We ran PBE+D3(BJ) on B₄N₃P in P6̄m2, No. 187 and found that its isotropic shear modulus μ (Hill approximation) is 59.84 GPa, its VRH Young's modulus is 150.8 GPa, its elastic constant C11 is 615.0 GPa, its elastic constant C12 is 208.0 GPa and its elastic constant C13 is -3.19 GPa. We ran DFT-PBEsol on a sheet of WMoSe4 and found that its E_vac − E_CBM is 3.70 eV. Experiment gives unstrained MnBi2Te4 (R-3m) an ordered moment of 4.04 μB (for Mn, 10 K, neutron powder diffraction). We ran DFT (LDA) on MnBi2Te4 in R-3m (-3% biaxial strain in the (0001) plane) and found that its largest local spin magnetic moment μ_spin is 4.563 μB. When NaLiGe₂ in C2, No. 5 is calculated with DFT-PBE, the ΔHf is -0.07 eV per atom. We ran MACE-MPA-0 (machine-learned potential) on BaB6 in Pm-3m (remark: without LO-TO splitting) and found that its highest phonon wavenumber at q = 0 (without LO–TO splitting) is 1110 cm-1. We ran DFT-r2SCAN on rock-salt CsF in Fm-3m (at 1 GPa) and found that its directional harmonic mean hole mass ⟨1/mh*⟩⁻¹ is 1.832 m0. In experiments on SiC (α, P63mc), the static permittivity is 9.7 (298 K). We ran PBE+D3(BJ) on 2H-SiC in P63mc (started as wurtzite) and found that its static dielectric constant is 10.5. We ran PET-MAD-S 1.6 (machine-learned potential) on SrGa2 in P6/mmm (-4.5% uniaxial strain along [1-100]) and found that its volume is 24.7 Å³/atom. We ran DFT-PBE on Na₂Bi₂S₃Se in Imm2, No. 44 and found that its volume is 24.8 Å³/atom. We ran WC on SnGe in P6₃mc, No. 186 and found that its polycrystalline shear wave velocity is 2.321 km/s and its Debye temperature (elastic) is 249.6 K. When Zr₃TaS₈ in P2/m, No. 10 is calculated with SCAN (remark: doubtful: the average over energy may be far from the value at the Fermi level itself, and can even change the other way), the DOS within ~0.4 eV of EF is 0.265 states/eV per atom. When NaCrP₂S₇ in C2, No. 5 is calculated with DFT-PBE, the magnetic moment per atom is 0.27 Bohr magnetons per atom. When RuCoPtSi6 in I4mm is calculated with MACE-MPA-0 (machine-learned potential), the incompressibility is 156 GPa. When KGaSnO₄ in P6₃, No. 173 is calculated with WC (remark: doubtful: it includes the strain energy of another functional's geometry), the ΔHf is -1.67 eV per atom. When TiCrN₂ in P3̄m1, No. 164 (under biaxial strain of -0.5% in the (0001) plane) is calculated with DFT-PBEsol, the DOS within ~0.4 eV of EF is 0.625 states/eV per atom, the spin polarization near EF is 33.89 %, the largest local spin magnetic moment μ_spin is 2.237 μB, the strain energy per atom is 0.879 meV per atom and the average in-plane stress (tensile positive) is -2.612 GPa. As measured, unstrained YTaO4 (P2/c) has a volume of 12.25 Å³/atom (diffraction). We ran MACE-MPA-0+D3(BJ) (machine-learned potential) on YTaO4 in I-4m2 (+0.8% biaxial strain in the (001) plane) and found that its volume is 15.1 Å³/atom.